Computed values

When Ni2In-type FeGeNi (+2.4% (11-20) biaxial strain, out-of-plane dimension fixed) is calculated with DFT (PBE), the calculated band gap is 0.00 eV. We ran DFT-LDA on Ga3In4P3Sb4 (Cm, #8) (at p = 1.5 GPa) and found that its calculated band gap is 0.00 eV. When MoS2Se2W (P-6m2, #187) (+0.5% [1-100] uniaxial strain) is calculated with HSE06@PBE, the calculated band gap is 0.96 eV. In experiments on MoS2Se2W (alloy, P63/mmc), the optical gap is 1.74 eV (nanostructure, UV-Vis absorbance). When Al2Cu (P-3m1, #164) (biaxial ε∥ = +4.5%, (11-20) plane) is calculated with DFT (PBE), the calculated band gap is 0.00 eV. In experiments on unstrained Al2Cu (Al2Cu type, I4/mcm), the band gap is 0 eV (a metal, no gap). We ran DFT (PBEsol) on Pd3Sn2Sb2 (Cm) and found that its calculated band gap is 0.00 eV. When AgInMo2O8 (I-4, #82) is calculated with HSE06@PBE, the calculated band gap is 2.58 eV. When AgInMo2O8 (phase not stated) is measured, the optical gap is 2.25 eV (powder, nanostructure, hydrothermal nanosheets, UV-vis diffuse reflectance). We ran HSE06@PBE on HfO2 (P42/nmc, #137) (biaxial ε∥ = +1.5%, (001) plane) and found that its calculated band gap is 6.30 eV. Experimentally, unstrained HfO2 (phase not stated) has a band gap of 5.6 eV. We ran r2SCAN meta-GGA on AlSb (biaxial ε∥ = +2%, (001) plane) and found that its calculated band gap is 1.21 eV. Experimentally, unstrained AlSb (sphalerite, F-43m) has a band gap of 1.6 eV (298 K). We ran SCAN on Ag2PbAsI (P3m1) and found that its calculated band gap is 0.62 eV. We ran HSE06@PBE on CaCdMg2S4 (Cm, #8) and found that its calculated band gap is 3.47 eV. We ran r2SCAN meta-GGA on RbKSe3 (Cmc21) (on the lattice of RbKS3) and found that its calculated band gap is 1.04 eV. We ran HSE06@PBE on Ge6Si5Sn (C2, #5) (biaxial ε∥ = -1%, (010) plane) and found that its calculated band gap is 0.88 eV. We ran r2SCAN meta-GGA on Ag2AuCo (Pmm2, #25) (ferromagnetic) and found that its calculated band gap is 0.00 eV. We ran DFT (PBE) on tetragonal WSi2 (I4/mmm) (+2% uniaxial strain along [001]) and found that its calculated band gap is 0.00 eV. Experimentally, WSi2 (hexagonal, P6222) has a band gap of 0.4 eV (film, from temperature dependence of resistivity, resistivity versus temperature). We ran HSE06@PBE on a nanosheet of ordered W0.5Mo0.5Te2 (under an in-plane biaxial strain of -0.8%) and found that its calculated band gap is 1.59 eV. We ran r2SCAN meta-GGA on AlGaInSb3 (Cc, #9) and found that its calculated band gap is 0.75 eV. We ran DFT-LDA on Pb4S2SnTe3 (C2/m, #12) (biaxial ε∥ = +0.5%, (001) plane) (remark: doubtful: so small a gap may close between the k-points) and found that its calculated band gap is 0.03 eV. We ran SCAN on ordered V5Sn1.5Si1.5 (P-62m, #189) and found that its calculated band gap is 0.00 eV. We ran SCAN on LaPb3 (Pm-3m, #221) and found that its calculated band gap is 0.00 eV. As measured, it has a band gap of 0 eV (Cu3Au type, a metal, no gap). When Ga2LaO6Y (P4/mmm, #123) is calculated with HSEsol, the calculated band gap is 4.40 eV. When BaO6SrZr2 (P4/mmm, #123) (+2.4% [001] uniaxial strain) is calculated with DFT (PBEsol), the calculated band gap is 3.11 eV. We ran LAK on CHf2S MAX phase and found that its calculated band gap is 0.00 eV. When Cd2Pb3Se5 (C2/m, #12) is calculated with r2SCAN meta-GGA, the calculated band gap is 0.75 eV. We ran HSE06+D3(BJ) on MgSn5O6 (Cm) (+2.4% uniaxial strain along [010]) and found that its calculated band gap is 1.97 eV.